DFT (PBEsol) run on BiTc3Zr4Ba [P4/nmm, #129] finished: density = 8.16 g/cm³, energy above competing phases = 9 meV/atom, states at Fermi level = 0.76 per eV per atom
the study of a defect (r2SCAN+rVV10, against HSE06's band edges) run on SnSr3S [Pnma, #62], H at an interstitial site finished: defect's formation energy in mid-gap, under the growth that favours it = 0.40 eV
r2SCAN meta-GGA run on Cd4Se3S [I-42m] finished: shear modulus = 16 GPa, Young's modulus = 43 GPa
r2SCAN with the RPA's correction run on W3Ti [Fm-3m, #225] finished: mean energy of a set of vacancies with the RPA's correction = 3.64 eV
r2SCAN meta-GGA run on LaBO3 [Pnma, #62], (1 1 2) facet finished: surface energy = 0.88 J/m2
r2SCAN meta-GGA run on CaBaH4 [P21/m, #11] finished: volume = 15.1 Å³/atom
r2SCAN meta-GGA run on WHf3C4 [Cmmm, #65], (0 1 0) facet finished: surface energy = 1.77 J/m2
r2SCAN (on a learned potential's structures, which DFT didn't relax again where its forces were small, with any size correction from that potential's own relaxations) run on bixbyite-type Al2O3, ion: O, by: vacancy, directions: 3 finished: migration barrier for O by vacancies in all three directions = 0.76 eV
r2SCAN+rVV10 run on PdTe3 [P63mc] finished: exfoliation energy = 27.4 meV/Å², exfoliation energy without the dispersion term = 9.8 meV/Å²
r2SCAN meta-GGA run on La2SiSb [Cmcm, #63] finished: bulk modulus = 54 GPa
r2SCAN+U run on Ca10NiCr9O40 [C2, #5] finished: energy of formation = -2.31 eV/atom
r2SCAN meta-GGA run on AlNb4C3 MAX phase finished: volume = 13.0 Å³/atom
r2SCAN+rVV10 run on Y2TlCl7 [P21/c, #14] finished: net moment = 0.00 μB/atom
HSE06 hybrid DFT run on OsBe4Ge [F-43m] finished: theoretical band gap = 0.00 eV
HSE06 hybrid DFT run on Ca5Al6V4O24 [I4122] finished: theoretical least direct gap = 4.55 eV, density = 3.54 g/cm³, energy above competing phases = 34 meV/atom
HSE06 hybrid DFT run on orthorhombic GeS [Pnma] finished: theoretical least direct gap = 1.61 eV, theoretical band gap with spin-orbit coupling = 1.05 eV; vs experiment: smallest direct gap = 1.7 eV (single crystal, 20 K, photoreflectance), band gap = 1.7 eV (orthorhombic distorted rocksalt)